Computed values

crystal & space group & system & observed & theory & remark & result \\
\hline
ZnLaSn & I4/mmm, No. 139 & - & - & PBEsol & - & resistivity times mean free path, ρλ (along c) 27.75 10⁻¹⁶ Ω m²; Poisson's ratio (Hill average) 0.274; longitudinal speed of sound in a polycrystal 3.872 km/s; transverse speed of sound in a polycrystal 2.160 km/s; elastic Debye temperature 243.7 K \\
Au$_2$GaSb & R3m, No. 160 & - & - & HISS+SOC & - & volume 21.0 Å³ per atom \\
wurtzite BP & - & - & BP (F-43m): volume 11.77 Å³/atom (diffraction) & r²SCAN+D3(BJ) & - & volume 11.5 Å³ per atom \\
Ag$_2$PbGeCl$_6$ & R3, No. 146 & - & - & LDA & - & calculated smallest direct gap 2.754 eV \\
Sr$_2$HgO$_2$Br$_2$ & C2/m, No. 12 & - & - & HSE06 & - & electron effective mass 0.45 electron masses \\
Hf$_2$Nb$_2$Ga & I4/mmm, No. 139 & - & - & HISS & - & calculated band gap 0.00 eV \\
In$_4$AlGaAs$_4$Sb$_2$ & P1, No. 1 & - & - & TPSSh & - & volume 28.7 Å³ per atom \\
InGaPSb & P21/m & on the lattice of InAlPSb & - & r2SCAN & - & density of states within about 0.2 eV of the Fermi level 0.328 states/eV per atom \\
BiVO$_4$ & I4$_1$/amd, No. 141 & keeping the YVO$_4$ lattice & - & LDA+U & - & calculated smallest direct gap 2.441 eV \\
Si2C3 & I-4m2 & at 5 GPa & - & r2SCAN & - & calculated band gap 1.48 eV \\
Al$_2$Y & I4/mmm, No. 139 & - & - & PBEsol & without LO-TO splitting & highest zone-center phonon 279 cm⁻¹ \\
LaGe & Pnma, No. 62 & - & band gap 0 eV (metallic, no gap) & HISS & - & calculated band gap 0.00 eV \\
BaMgSe$_2$ & P6$_3$/mmc, No. 194 & - & - & SG4 & - & bulk modulus 49 GPa \\
Y$_2$ZrN$_3$ & I4/mmm, No. 139 & - & - & HISS & without LO-TO splitting & highest zone-center phonon 577 cm⁻¹ \\
Ga3B2As5 & R3m & - & - & r2SCAN & - & lattice constant a 3.764 Å; lattice constant c 46.56 Å; density 5.278 g/cm³; mean distance to the nearest neighbour 2.237 Å \\
ordered Mg$_{0.5}$Zn$_{0.5}$S$_{0.75}$Te$_{0.25}$ & Amm2, No. 38 & [010] axis strained uniaxially by -2.4% & - & PBEsol & without LO-TO splitting & highest zone-center phonon 388 cm⁻¹ \\